Simulation summary

## TaZrSi (Fmmm, No. 69)
r2SCAN+SOC results
volume: 17 Å³ per atom

## rhombohedral LAO (R-3c, No. 167), ε_[11-20] = +1%, uniaxial
HSE results
computed band gap: 5.0 eV
experimental value: unstrained LaAlO3 (R-3c): band gap 5.6 eV (single crystal, optical measurement)

## Ag<sub>3</sub>Al (Pmm2, No. 25), fixed Ag<sub>3</sub>In cell
HSE results
remark: doubtful: the cells may differ in a second way, such as a distortion that only some of them made, so their differences needn't come from the stated change
mean Fermi velocity: 9.648 10⁵ m/s

## titanium nitride, -2.4% biaxial strain parallel to (111)
LAK results
density of states within about 0.2 eV of the Fermi level: 0.408 states/eV per atom
mean Fermi velocity: 7.220 10⁵ m/s
energy relative to the unstrained cell: 20.13 meV/atom
mean in-plane stress, positive in tension: -14.93 GPa

## SrCuSi (P6<sub>3</sub>/mmc, No. 194)
BEEF-vdW results
volume: 23 Å³ per atom

## AgZn2AlTe4 (I-42m)
HSE results
computed smallest direct gap: 1.984 eV
hole mass (harmonic mean over directions): 0.312 m_e
shear modulus (Hill average): 21.06 GPa
Young's modulus (Hill average): 54.93 GPa
elastic constant C11: 65.16 GPa
elastic constant C12: 36.74 GPa

## ordered K<sub>0.5</sub>Na<sub>0.5</sub>ZnSb (P-3m1, No. 164)
GGA-PBEsol results
formation energy: -0.3 eV per atom

## InAlO<sub>3</sub> (R3m, No. 160), ε_[11-20] = +1.5%, uniaxial
PBEsol+D3(BJ) results
volume: 11 Å³ per atom

## ordered Sc<sub>0.25</sub>In<sub>0.25</sub>Al<sub>0.5</sub>N (P2/m, No. 10), -1% biaxial strain parallel to (001)
MACE-MPA-0 (machine-learned potential) results
volume: 10 Å³ per atom

## Ba2SrO3 (Immm), -3% uniaxial strain along [010]
GGA-PBEsol results
energy relative to the unstrained cell: 7.299 meV/atom
uniaxial stress, positive in tension: -4.205 GPa

## La<sub>4</sub>S<sub>2</sub>TeSeH<sub>4</sub> (C2/m, No. 12), +0.75% biaxial strain parallel to (010)
SevenNet-0 (machine-learned potential) results
energy relative to the unstrained cell: 0.814 meV/atom
mean in-plane stress, positive in tension: 0.895 GPa

## ordered Zn<sub>0.5</sub>Cd<sub>0.25</sub>Hg<sub>0.25</sub>S<sub>0.75</sub>Se<sub>0.25</sub> (Pm, No. 6), -2.4% biaxial strain parallel to (001)
DFT-LDA results
computed smallest direct gap: 0.342 eV

## RbYIn2I6 (R3)
r²SCAN results
remark: doubtful
electron effective mass: 1.81 electron masses

## MgZr<sub>3</sub>C (Pm-3m, No. 221)
DFT-LDA results
volume: 18 Å³ per atom

## GeGaSbSe (P3m1, No. 156)
r2SCAN+D3(BJ) results
volume: 27 Å³ per atom

## BaIr<sub>2</sub>O<sub>6</sub> (P-31m, No. 162)
rSCAN results
density of states within about 0.2 eV of the Fermi level: 0.506 states/eV per atom

## ordered CrTe<sub>0.75</sub>Se<sub>1.25</sub> (R3, No. 146)
r²SCAN results
magnetic moment: 0.9 μB per atom

## Au2GeO3 (Cc)
r²SCAN results
computed smallest direct gap: 0.868 eV

## AuLi<sub>2</sub>PSe<sub>4</sub> (I-42m, No. 121)
r²SCAN results
hole mass (harmonic mean over directions): 0.981 m_e
highest zone-centre vibration of the computed cell: 416.4 cm⁻¹

## Ag<sub>2</sub>CdZrTe<sub>4</sub> (I-42m, No. 121)
revTPSS results
remark: doubtful: it includes the strain energy of another functional's geometry
formation energy: -0.2 eV per atom

## Zr3Ti6CN2 (C2/m)
GGA-PBEsol results
volume: 15 Å³ per atom

## BaLaNO (R3m, No. 160)
PET-OMat-S (machine-learned potential) results
remark: doubtful: the cell is unstable against strain in DFT
shear modulus (Hill average): 19.49 GPa
Young's modulus (Hill average): 54.30 GPa
elastic constant C11: 137.1 GPa
elastic constant C12: 67.88 GPa
elastic constant C13: 49.90 GPa
elastic constant C33: 151.0 GPa

## ScNbGa (P4/nmm)
MACE-MPA-0 (machine-learned potential) results
lowest optical phonon at the zone centre (negative if imaginary): 95.55 cm⁻¹

## HfMoInN (P-3m1)
MACE-MPA-0 (machine-learned potential) results
shear modulus (Hill average): 62.24 GPa
Young's modulus (Hill average): 161.4 GPa
elastic constant C11: 207.1 GPa
elastic constant C12: 80.32 GPa
elastic constant C13: 96.83 GPa
elastic constant C33: 234.7 GPa